Computed values

When YbIn3 (space group Pm-3m) is calculated with GGA-PBEsol, the longitudinal elastic wave velocity is 3.29 km/s, the v_T is 1.92 km/s and the Debye temp. is 221 K. When 3C-SiC (space group F-43m) is calculated with revPBE, the longitudinal elastic wave velocity is 12.0 km/s, the v_T is 7.65 km/s and the Debye temp. is 1129 K. In the lab, it shows a longitudinal speed of sound of 11.2 km/s (cubic) and a Debye temperature of 1200 K (3C). In the lab, SiC (phase not stated) shows a transverse speed of sound of 7485 m/s (ceramic). We ran MS2 on cubic SrF2 (space group Fm-3m, #225) and found that its longitudinal elastic wave velocity is 5.36 km/s, its v_T is 2.92 km/s and its Debye temp. is 383 K. As measured, it has a longitudinal speed of sound of 5.228 km/s (260 K, Hill average of single-crystal elastic constants), a transverse speed of sound of 2.857 km/s (fluorite, 298 K, Hill average of single-crystal constants, ultrasonic pulse) and a Debye temperature of 380 K (from elastic constants, ultrasonic elastic constants at low temperature). When wurtzite BeO (space group P63mc) is calculated with r²SCAN+D4, the longitudinal elastic wave velocity is 12.2 km/s, the v_T is 7.45 km/s and the Debye temp. is 1291 K. In the lab, BeO (P63mc) shows a longitudinal speed of sound of 11.44 km/s (ceramic, 99.9% pure, 0.6% porosity), a transverse speed of sound of 7.411 km/s (wurtzite, 298 K, Hill average of single-crystal elastic constants, ultrasonic pulse) and a Debye temperature of 1173 K. We ran GGA-PBEsol on Cu (space group Fm-3m) and found that its longitudinal elastic wave velocity is 5.17 km/s, its v_T is 2.54 km/s and its Debye temp. is 371 K. As measured, it has a longitudinal speed of sound of 4.76 km/s (293 K, ultrasonic), a transverse speed of sound of 2.27 km/s (approximate) and a Debye temperature of 315 K (fcc). When rock-salt NaF (space group Fm-3m, #225) is calculated with revPBE+D3, the longitudinal elastic wave velocity is 5.65 km/s, the v_T is 3.38 km/s and the Debye temp. is 474 K. When it is measured, the longitudinal speed of sound is 5.666 km/s (isotropic speed), the transverse speed of sound is 3.34 km/s (rock salt, polycrystal) and the Debye temperature is 492 K (NaCl structure, from elastic constants, near 0 K). We ran vdW-DF-cx on gadolinium gallium garnet (Gd3Ga5O12) and found that its longitudinal elastic wave velocity is 6.20 km/s, its v_T is 3.36 km/s and its Debye temp. is 489 K. Experimentally, it has a longitudinal speed of sound of 6.4 km/s (garnet, single crystal, 293 K, Hill average of single-crystal constants, adiabatic, ultrasonic pulse), a transverse speed of sound of 3.529 km/s (garnet, single crystal, 298 K, Hill average of single-crystal constants, adiabatic, ultrasonic pulse) and a Debye temperature of 515 K (garnet, from elastic constants). We ran r²SCAN on NiTa2O6 (nickel tantalum oxide) (space group P4_2/mnm, #136) and found that its longitudinal elastic wave velocity is 6.35 km/s, its v_T is 3.38 km/s and its Debye temp. is 490 K. We ran PBE+D3 on alpha-Ti (space group P6_3/mmc, #194) and found that its longitudinal elastic wave velocity is 6.23 km/s, its v_T is 3.21 km/s and its Debye temp. is 420 K. In experiments on it, the longitudinal speed of sound is 6000 m/s, or 6 km/s (mean value), the transverse speed of sound is 3092 m/s, or 3.092 km/s (hcp, polycrystal) and the Debye temperature is 420 K (compiled low-temperature limit). When double perovskite Ba2NiWO6 is calculated with LAK, the longitudinal elastic wave velocity is 5.60 km/s, the v_T is 3.07 km/s and the Debye temp. is 424 K. When rock-salt EuTe (space group Fm-3m, #225) is calculated with optB88-vdW, the longitudinal elastic wave velocity is 3.23 km/s, the v_T is 1.92 km/s and the Debye temp. is 188 K. In the lab, it shows a Debye temperature of 134 K (NaCl type, 298 K, diffraction, X-ray Debye-Waller factors). We ran r²SCAN+D3 on Nd2Zr2O7 (neodymium zirconium oxide) (space group Fd-3m, #227) and found that its longitudinal elastic wave velocity is 6.94 km/s, its v_T is 3.88 km/s and its Debye temp. is 535 K. As measured, it has a Debye temperature of 514 K (pyrochlore, powder, calorimetric, heat capacity). We ran MS2 on rock-salt YS (space group Fm-3m, #225) and found that its longitudinal elastic wave velocity is 5.84 km/s, its v_T is 3.13 km/s and its Debye temp. is 354 K. In the lab, it shows a longitudinal speed of sound of 5.79 km/s (from the elastic constants, on a single crystal), a transverse speed of sound of 3181 m/s (NaCl type, polycrystal) and a Debye temperature of 387 K (NaCl structure, from elastic constants, from measured elastic constants). We ran revPBE on hcp Cd and found that its longitudinal elastic wave velocity is 2.47 km/s, its v_T is 1.14 km/s and its Debye temp. is 131 K. As measured, it has a longitudinal speed of sound of 2.78 km/s (bulk (plate) velocity), a transverse speed of sound of 1.5 km/s (polycrystal, 293 K) and a Debye temperature of 172 K (298 K, calorimetric, room temperature fit). When chalcopyrite CdSiP2 is calculated with vdW-DF-cx, the longitudinal elastic wave velocity is 5.77 km/s, the v_T is 3.12 km/s and the Debye temp. is 372 K. Experimentally, it has a Debye temperature of 282 K (chalcopyrite). We ran r²SCAN+D3 on Ba2YCu3O7 (space group Pmmm) and found that its longitudinal elastic wave velocity is 5.86 km/s, its v_T is 3.23 km/s and its Debye temp. is 451 K. As measured, it has a longitudinal speed of sound of 4.2 km/s (ceramic, 300 K), a transverse speed of sound of 2.6 km/s (ceramic, 300 K) and a Debye temperature of 375 K (ceramic, calorimetric, unirradiated).